Calculated properties

Crystal  Space group  Case  Method  Remark  Result  experiment
Ba2Ag3In  Cm  -  r²SCAN+D3(BJ)  -  mean atomic volume 28 Å³ per atom  -
LaHI2  R3m  -  PET-MAD-S 1.6+D3(BJ) (machine-learned potential)  -  elastic constant C44 6.09 GPa; Poisson's ratio (Hill) 0.243  -
Ni2PdIn  P4/mmm  -  SevenNet-l3i5 (machine-learned potential)  -  mean atomic volume 14 Å³ per atom  -
Rb2AgInI4  P2/m  -  DFT (PBEsol)  without LO-TO splitting  highest phonon wavenumber at q = 0 (without LO–TO splitting) 100 cm^-1  -
KB3S5  P1  +1.2% [010] uniaxial strain  DFT (PBEsol)  -  energy relative to the unstrained structure 1.135 meV/atom; stress along the uniaxial loading direction (positive for tension) 1.496 GPa  -
VN2F4  P-1  -  HSE06+D3(BJ)  -  lowest zone-center optical phonon frequency (negative if imaginary) 27.01 cm^-1  -
In2O3  C2/m  -  r2SCAN meta-GGA  -  mean atomic volume 12 Å³ per atom  In2O3 (R-3c): volume 12.61 Å³/atom (diffraction)
V2IrRh5  I4/mmm  -  DFT (PBEsol)  -  electronic DOS in a window of about ±0.4 eV centered on the Fermi energy 0.719 states/eV per atom; Voigt–Reuss–Hill shear modulus 188.0 GPa; E_VRH 466.4 GPa; maximum zone-centre vibrational frequency of the computational cell 286.7 cm^-1; ΔH_mix relative to VIr3 (Pm-3m) and VRh3 (Pm-3m) -4.367 meV/atom; Poisson's ratio (Hill) 0.240  -
PbSn2ZnS4  Cm  (100) in-plane biaxial strain of +3%, no out-of-plane cell relaxation  HSE06 hybrid DFT  -  calculated band gap E_g 2.0 eV  -
Be2PN3  Cmc21  -  HSE06 hybrid DFT  -  calculated band gap E_g 6.3 eV  -
CrCo5  P-62m  -  PBEsol+DMFT  -  largest lasting magnetic moment of any d shell in the paramagnetic regime 0.368 μB; instantaneous d-shell moment (maximum over sites) 2.077 μB; QP mass enhancement 1.647  -
Hf2Zr4B3C  C2  -  DFT (PBEsol)  doubtful: it relaxed to a cell whose proportions differ from the given one's by over 8%  mean atomic volume 16 Å³ per atom  -